Formula	Space group	Case	Method	Result	observed
TlScF<sub>6</sub>	R-3	at 15 gigapascals	HSE06 hybrid DFT	calculated minimum vertical band gap 6.450 eV	-
cubic perovskite CsHgF<sub>3</sub>	-	-	DFT (PBEsol)	effective mass of electrons 0.32 m_e	-
BiSbF<sub>6</sub>	Amm2	-	r2SCAN meta-GGA	effective mass of electrons 0.99 m_e	-
MgHg<sub>2</sub>S<sub>3</sub>	Cc	-	r2SCAN meta-GGA	average volume per atom 24.8 A^3/atom	-
monoclinic RbCN	Cc	-	PET-OMat-S (machine-learned potential)	average volume per atom 27.3 A^3/atom	-
Mg2Cu3Sb	P-3m1	-	HISS+SOC	calculated band-gap energy 0.00 eV	-
TiSHI	R3m	-	HSE06+D3	average volume per atom 17.1 A^3/atom	-
beryllium monosulfide (BeS)	P-3m1	-	RPA@r²SCAN	enthalpy of formation -1.25 eV per atom	BeS (F-43m): formation enthalpy -1.21 eV/atom (298 K, thermochemical tables)